DFT results

Task: estimate the DFT (PBEsol) result for Sr2Pt4AgBi3 [P-4m2].
Answer: average volume per atom 24.1 Å³/atom

Q: What does r2SCAN meta-GGA give for B1 Ga2 In1 P4 [P-42m]?
A: The average volume per atom is 19.0 Å³/atom.

Q: What does r2SCAN meta-GGA give for La2NiCdO6 [R-3] (R-3 order with 57% unlike pairs)?
A: The average volume per atom is 12.7 Å³/atom.

Task: estimate the rev-vdW-DF2 result for S1 Sb2 Te2 [Cm].
Answer: average volume per atom 29.5 Å³/atom

Q: What does PET-MAD-S 1.6 (machine-learned potential) give for Ge2 Ru1 Y3 Zn3 [P-62m]?
A: The average volume per atom is 19.4 Å³/atom.

Task: estimate the AM05 result for Hg5 Se4 Te1 [R3m] (-1.5% biaxial strain in the (0001) plane).
Answer: average volume per atom 30.8 Å³/atom

Q: What does HSE06 hybrid DFT give for φ-AgIn2?
A: The average volume per atom is 22.7 Å³/atom.
Experimentally, it has a volume of 22.17 Å³/atom (diffraction).

Q: What does MACE-MPA-0 (machine-learned potential) give for Al3 Ge2 La3 Ni1 [P-62m]?
A: The average volume per atom is 22.1 Å³/atom.

Q: What does r2SCAN meta-GGA give for As1 Ca2 Cu2 Sb1 [Pmma]?
A: The average volume per atom is 21.7 Å³/atom.

Task: estimate the PET-OMat-S (machine-learned potential) result for Co1 Ge1 Mn1 Rh1 [F-43m] (+1% uniaxial strain along [111]).
Answer: average volume per atom 13.1 Å³/atom

Q: What does DFT (PBEsol) give for C6 Cs2 Li1 N6 Os1 [Fm-3m]?
A: The average volume per atom is 19.1 Å³/atom.

Q: What does DFT-LDA give for Sc2TiZnN [P4/mmm] (-1.5% uniaxial strain along [001])?
A: The average volume per atom is 14.8 Å³/atom.

Q: What does DFT (PBEsol) give for Au3TaSe4 [Ima2]?
A: The average volume per atom is 22.8 Å³/atom.

Task: estimate the DFT (PBEsol) result for spinel CoFe2O4 [Fd-3m] (at 3 GPa) (remark: doubtful).
Answer: average volume per atom 9.1 Å³/atom

Q: What does DFT (PBEsol) give for Co2 Cr1 Mn1 Zr2 [Cmcm] (remark: doubtful)?
A: The average volume per atom is 13.8 Å³/atom.

Q: What does CHGNet 0.3.0 (machine-learned potential) give for Fe1 Si5 [I4/mcm] (-1% biaxial strain in the (001) plane)?
A: The average volume per atom is 13.1 Å³/atom.